Task: estimate the HSE06@PBE result for a nanosheet of SnSO4 (biaxially strained in plane by +1%).
Answer: calculated smallest direct gap 5.597 eV

Q: What does DFT-PBE give for BaGa2H2 (space group P-3m1)?
A: The atomic volume is 18.0 Å³ per atom.
Experimentally, it has a volume of 17.40 Å³/atom (diffraction).

Task: estimate the HSE06@PBE result for Hf5SiN8 (space group R-3m).
Answer: calculated band gap 2.24 eV

Q: What does PET-MAD-S 1.6 (machine-learned potential) give for CaNi2Si2 (space group I4/mmm) (at 6 GPa)?
A: The atomic volume is 14.3 Å³ per atom.

Task: estimate the DFT (LDA) result for W3ReS4Se4 (space group P-6m2).
Answer: density of states within about 0.4 eV of the Fermi energy 0.234 states/eV per atom, spin polarization near E_F 7.90 % and largest atomic spin magnetic moment 0.220 μ_B

Q: What does DFT-PBEsol give for rock-salt ZrN (remark: doubtful)?
A: The mean nearest-neighbour (NN) spacing is 2.272 Å and the ⟨d_NN⟩ (Zr site, 6-fold coordination) is 2.272 Å.

Q: What does DFT (LDA) give for InCrO3 (space group R3c) ((11-20) in-plane biaxial strain of -1%)?
A: The net spin moment is 0.60 μB per atom.

Task: estimate the MACE-MPA-0 (machine-learned potential) result for FePt2Ni (space group P4/mmm) ((110) in-plane biaxial strain of +2%).
Answer: ΔE vs. the undeformed cell 12.18 meV atom⁻¹ and average in-plane stress (tensile positive) 7.027 GPa

Q: What does mBJ give for wurtzite InSb (+1.5% axial strain along [1-100] at fixed cross-section)?
A: The calculated band gap is 0.19 eV.
Measurements on unstrained InSb (zincblende, F-43m) find a band gap of 0.17 eV (300 K).

Q: What does DFT-PBE give for B27 FeB?
A: The density of states within about 0.2 eV of the Fermi energy is 0.797 states/eV per atom, the spin polarization near E_F is -69.97 % and the largest atomic spin magnetic moment is 1.258 μ_B.
As measured, FeB (Pnma) has an ordered moment of 1.1 μB (for Fe, 4 K, magnetisation).

Task: estimate the DFT-HSE06 result for InN.
Answer: calculated band gap 0.76 eV
In the lab, it shows a band gap of 0.7 eV (photoluminescence).

Q: What does DFT (LDA) give for chalcopyrite ZnSiAs2 (space group I-42d)?
A: The directionally averaged hole effective mass (harmonic mean) is 0.134 m0.